Task: estimate the PBE result for FeCoB₂ (space group P2₁/m) (+0.8% (001) biaxial strain).
Answer: longest B bond length in the first coordination shell 1.829 Å and strain perpendicular to the (001) plane -0.903 %

Task: estimate the r2SCAN result for orthorhombic tridymite (SiO2) (space group C2221) (+1% uniaxial strain along [100], other dimensions held) (remark: doubtful).
Answer: hole effective mass (harmonic mean over directions) 2.313 m_e

Q: What does PBEsol give for MgZnSiO4 (space group I212121) (+1.5% uniaxial strain along [010])?
A: The unit-cell parameter a is 6.493 Å, the b lattice parameter is 6.933 Å, the c lattice constant is 7.083 Å, the ρ is 3.786 g/cc, the average nearest-neighbor distance ⟨dNN⟩ is 1.739 Å and the minimum first-shell coordination distance d_min of Si is 1.645 Å.

Q: What does PBE give for Hg₂AsBr (space group P3m1)?
A: The cell volume per atom is 34.4 Å³/atom.

Q: What does PBE give for Pd₅CdAs (space group P4/mmm) (uniaxial [001] strain of -0.75%)?
A: The average strain perpendicular to the loading direction is 0.270 %.

Task: estimate the RPBE result for ScBi₂GaO₆ (space group R3).
Answer: electron band mass 0.62 m_e

Q: What does r2SCAN give for ScAgSe₂ (space group P2₁2₁2₁)?
A: The heat of formation is -1.27 eV atom⁻¹.

Q: What does PBEsol give for InHF₂ (space group P4/mmm) (-2.4% (001) biaxial strain)?
A: The electron band mass is 0.29 m_e.

Q: What does PBEsol give for PrRu₃B₂ (space group P6/mmm)?
A: The cell volume per atom is 12.8 Å³/atom.
Experimentally, it has a volume of 13.38 Å³/atom (diffraction).

Task: estimate the AM05 result for Cd4GeSiO8 (space group P3m1).
Answer: electron band mass 0.25 m_e

Q: What does SevenNet-0+D3(BJ) (machine-learned potential) give for CsLiBi₂O₆ (space group R32)?
A: The cell volume per atom is 14.9 Å³/atom.

Q: What does PBEsol give for ScSnInC₂ (space group P-4m2)?
A: The heat of formation is 0.91 eV atom⁻¹.